Calculated properties

* Au2Ti in I4/mmm: rVV10 spin moment of Ti 0.49 μB
* MAX-phase GaNTi2: r2SCAN+rVV10 bulk modulus 176 GPa [experimental value: bulk modulus = 189 GPa (anvil cell compression)]
* BaO9Ti4 in Pmmn: HSE06+D3 (remark: of the electrons alone, at long wavelengths) refractive index 2.18, birefringence 0.0656 [experimental value: refractive index = 2.44 (orthorhombic, at 589 nm, greatest principal value)]
* spinel HgIn2S4: optB88-vdW lattice constant a 11.032 Å [experimental value: a = 10.812 Å (spinel)]
* inverse spinel NiFe2O4 in Imma: PBE+D3 (remark: D3 may have made this false) volume 10 Å³ per atom
* β-Ga2O3 in C2/m: r2SCAN+rVV10 isotropic shear modulus 79.9 GPa, isotropic Young's modulus 210 GPa, isotropic Poisson's ratio 0.312, elastic constant C11 246 GPa, elastic constant C12 127 GPa, elastic constant C13 143 GPa [experimental value: shear modulus = 88 GPa (β, single crystal), Young's modulus = 228 GPa (β, single crystal), Poisson's ratio = 0.295 (β, Voigt average from measured single-crystal stiffnesses)]
* ErSi in Cmcm: SCAN energy of formation -0.8 eV per atom
* CsCl-type CdTm in Pm-3m: revTPSS energy of formation -0.3 eV per atom
* XA-type CoFe2Si: LDA net moment 1.2 μB per atom [experimental value: saturation moment per atom = 1.3 μB (polycrystal, 1.8 K, SQUID magnetometry)]
* Cl4Te in C2/c: BEEF-vdW lattice constant a 17.618 Å, lattice constant b 10.779 Å, lattice constant c 15.730 Å, cell angle β 116.84 degrees
* Y3Ga5O12 in Ia-3d: r2SCAN+D4 longitudinal speed of sound 7.18 km/s, transverse speed of sound 3.95 km/s, Debye temperature 581 K [experimental value: Debye temperature = 584 K (garnet, single crystal, from elastic constants, from measured elastic constants, Brillouin scattering)]
* Ag2I4MoO14 in C2/c: LDA calculated band gap 1.3 eV
* CuSO4 in Pnma: r2SCAN0 lattice constant a 8.377 Å, lattice constant b 6.661 Å, lattice constant c 4.809 Å [experimental value: a = 8.409, b = 6.709, c = 4.833 Å (crystal structure refinement, on the paper's own axes)]
* L21 GeMnRu2: PBE spin moment of Mn 3.02 μB [experimental value: ordered moment = 3.8 μB (for Mn, neutron diffraction)]
* Ba2BiInS5 in Cmc21, on the r2SCAN+rVV10 structure: G0W0 from r2SCAN, plus r2SCAN's shift by spin-orbit coupling calculated band gap 2.5 eV [experimental value: band gap = 1.55 eV (UV-vis-NIR optical absorption)]
* CdSb in Pbca: r2SCANh energy of formation -0.1 eV per atom [experimental value: formation enthalpy = -14.4 kJ/mol (298 K)]
* KSbSe2 in P-1: PBE0 energy of formation -0.8 eV per atom
* rock salt CZr in Fm-3m: PBE volume 13 Å³ per atom [experimental value: volume = 12.98 Å³/atom (298 K, diffraction)]
* CrP4 in C2/c: r2SCAN+D3 lattice constant a 5.163 Å, lattice constant b 10.767 Å, lattice constant c 5.841 Å, cell angle β 110.94 degrees [experimental value: a = 5.192, b = 10.761, c = 5.77 Å (powder X-ray diffraction, on the paper's own axes)]
* bcc V: r2SCAN volume 13 Å³ per atom [experimental value: volume = 13.86 Å³/atom (diffraction)]
* BaIrO3 in Pm-3m: LDA volume 12 Å³ per atom [experimental value: volume = 13.79 Å³/atom (diffraction)]
* marshite (CuI): PBE0 (remark: without LO-TO splitting) top optical phonon 123 cm⁻¹ [experimental value: highest zone-centre phonon = 126 cm⁻¹ (300 K, inelastic neutron scattering)]
* Al2Li3 in R-3m: PET-OMATPES (a learned potential that was trained on r2SCAN), at its own relaxed structure and not DFT's energy of formation -0.2 eV per atom
* YAu2 in I4/mmm: rVV10 lattice constant a 3.775 Å, lattice constant c 9.161 Å [experimental value: a = 3.691, c = 8.959 Å (MoSi2 type)]